Formula & Space group & Case & Functional & Volume [A^3/atom] & measured \\
\hline
CsO (caesium peroxide) & Immm, No. 71 & +1% uniaxial deformation along [001] & PBE & 28.7 & unstrained CsO (Immm): volume = 26.11 Å³/atom (diffraction) \\
Y3Sc3InN7 & R3m, No. 160 & -1.5% uniaxial deformation along [0001] & PBE & 13.0 & - \\
zinc-blende InP & F-43m & +1.2% biaxial strain in the (001) plane & GFN1-xTB (tight binding) & 26.9 & unstrained InP (F-43m): volume = 25.41 Å³/atom (diffraction) \\
ScSbSeTe2 & R3m, No. 160 & - & rev-vdW-DF2 & 28.7 & - \\